compound; symmetry; case; functional; remark; result; experiment
Na2KSb; Fm-3m, no. 225; at a pressure of 3 GPa; PBEsol; -; volume 25.3 Å³/atom; -
zinc-blende AlAs; F-43m; -2.4% biaxial strain in the (110) plane; r2SCAN; doubtful: the result may have an error that comes from the set-up or the analysis; mean electron effective mass 0.32 m_e; unstrained AlAs (F-43m): electron mass = 0.35 m_e (density-of-states, approximate)
rock-salt barium sulphide; Fm-3m, no. 225; biaxially strained by +0.5% in the (001) plane; r2SCAN; doubtful; mean electron effective mass 0.45 m_e; -
GaBPSb; P3m1, no. 156; [0001] axis strained uniaxially by -3%; HSE06@PBE; -; calculated smallest direct gap 1.283 eV; -
MoNbTa; P3m1, no. 156; -; PBE; -; density of states within about 0.2 eV of the Fermi level 0.904 states/eV per atom; -
IrCu; Pmmn; -; PBEsol; -; bulk modulus 246 GPa; -
rock-salt magnesia; -; [001] axis strained uniaxially by -1.6%; PBEsol; without LO-TO splitting; highest zone-center phonon frequency 447 cm-1; unstrained MgO (rocksalt, Fm-3m): highest zone-centre phonon = 396.5 cm⁻¹ (single crystal, 295 K, infrared reflectance)
zinc-blende ZnSe; F-43m; -2% uniaxial strain along [001]; PBEsol; -; mean electron effective mass 0.09 m_e; unstrained ZnSe (cubic, F-43m): electron mass = 0.16 m_e